DFT results

Compound; Symmetry; System; Method; Remark; Result; observed
tetragonal PbZn4Se5; I4/mmm, No. 139; -; PBEsol; -; density of states within about 0.2 eV of the Fermi level 0.178 states/eV per atom; -
monoclinic C4H10Se; P21, No. 4; at 3 GPa; r²SCAN+D3(BJ); -; hole mass (harmonic mean over directions) 3.007 m_e; -
tetragonal Zr8Rh; I4/mmm, No. 139; -; r²SCAN+D3(BJ); -; formation energy -0.12 eV per atom; -
monoclinic C18H8N4O2; C2/m, No. 12; -; optB86b-vdW; -; hole mass (harmonic mean over directions) 1.946 m_e; -
cubic ordered Ta0.5Nb0.5W0.5Mo0.5; P-43m, No. 215; -; PBEsol; -; bulk modulus 247 GPa; -
rhombohedral CS14; R-3m, No. 166; at 1 GPa; optB88-vdW; -; volume 23.7 Å³ per atom; CS14 (R-3m) at ambient pressure: volume 25.30 Å³/atom (diffraction)
hexagonal titanium monocarbide; P63/mmc, No. 194; at 2 GPa; PBEsol; -; volume 10.4 Å³ per atom; TiC (Fm-3m) at ambient pressure: volume 10.13 Å³/atom (diffraction)
cotunnite-type lead difluoride; -; -; evGW@r²SCAN; -; calculated smallest direct gap 7.333 eV; PbF2 (cubic, Fm-3m): band gap 5.0 eV
monoclinic ordered MoS0.25Se1.5Te0.25; Cm, No. 8; -; r²SCAN+D3(BJ); -; formation energy -0.72 eV per atom; -
tetragonal lithium hexafluorotitanate; P42/mnm, No. 136; at 9 GPa; PBEsol; without LO-TO splitting; highest zone-center phonon frequency 740 cm⁻¹; -
orthorhombic LaPtGe2; Cmcm, No. 63; +3.6% uniaxial strain along [010]; SevenNet-l3i5 (machine-learned potential); -; "energy relative to the unstrained cell 5.864 meV/atom; uniaxial stress, positive in tension 2.384 GPa"; -
tetragonal MnPd5Si; P4/mmm, No. 123; -; PBEsol; without LO-TO splitting; highest zone-center phonon frequency 367 cm⁻¹; -
tetragonal FeGa4Al; I4/mcm, No. 140; +3% uniaxial strain along [110], other dimensions held; PBEsol; -; net magnetic moment 0.11 μB per atom; -
Pb3Sn3S4Se2; P3m1; -2% uniaxial strain along [11-20]; HSE06; -; uniaxial stress, positive in tension -1.064 GPa; -
rhombohedral CdLa2MnO6; R3, No. 146; R3 order with 57% unlike pairs; r²SCAN+rVV10; doubtful: it includes the strain energy of another functional's geometry; formation energy -2.77 eV per atom; -
cubic PtCuGaAl; F-43m, No. 216; -; MACE-MPA-0 (machine-learned potential); -; formation energy -0.46 eV per atom; -